With HSE06, we obtain for La3CuSiS7 (P6_3) a calculated direct band gap of 2.83 eV, a ρ of 4.51 g/cm^3 and a decomposition energy (negative if stable) of -51 meV/atom. Calculations on Nd2Ti3O8I2 (Pbcn) with r2SCAN+rVV10 yield an enthalpy of formation of -3.1 eV/atom. Calculations on α-MnAs with r2SCAN yield a bulk modulus B of 69 GPa. In the lab, it shows a bulk modulus of 28.8 GPa (single crystal, Reuss value from compliances measured by Dörfler and Bärner). Calculations on ErNiRu (Imma) with r2SCAN yield a shear modulus of 53 GPa and a Young's modulus (Y) of 144 GPa. With r2SCAN, we obtain for cubic perovskite SrCrO3 (Pm-3m) a ρ of 5.63 g/cm^3, a decomposition energy (negative if stable) of 23 meV/atom, a cohesion energy of 5.44 eV/atom and a density of states at the Fermi energy of 0.45 per eV per atom. Calculations on Co8GeSi2 (Immm) with r2SCAN yield an enthalpy of formation of -0.1 eV/atom. Calculations on CaNi3Zn2 (P6/mmm) with r2SCAN yield a bulk modulus B of 114 GPa. With diffusion Monte Carlo on cohesion (with LDA's fixed nodes), we obtain for MgB4 (Pnma) a cohesive energy E_coh from diffusion quantum Monte Carlo of 5.25 eV/atom.